Ag2ScInS4 (space group I-4), +3.6% shear strain between [001] and [100]; PBEsol0+SOC; calculated electronic band gap 3.16 eV
SiP (space group P-3m1), +1% biaxial strain in the (0001) plane; rev-vdW-DF2 (remark: doubtful: the gap is so narrow that the bands may be crossed or inverted); calculated electronic band gap 0.09 eV; vs experimental value: unstrained SiP (Cmc21): band gap 1.71 eV
Nowotny–Juza ZnLiAs; GW (G0W0@PBE); calculated electronic band gap 1.44 eV; vs experimental value: band gap 1.5 eV (direct)
SnCdBr4 (space group C2/m); evGW0@r2SCAN; calculated electronic band gap 3.68 eV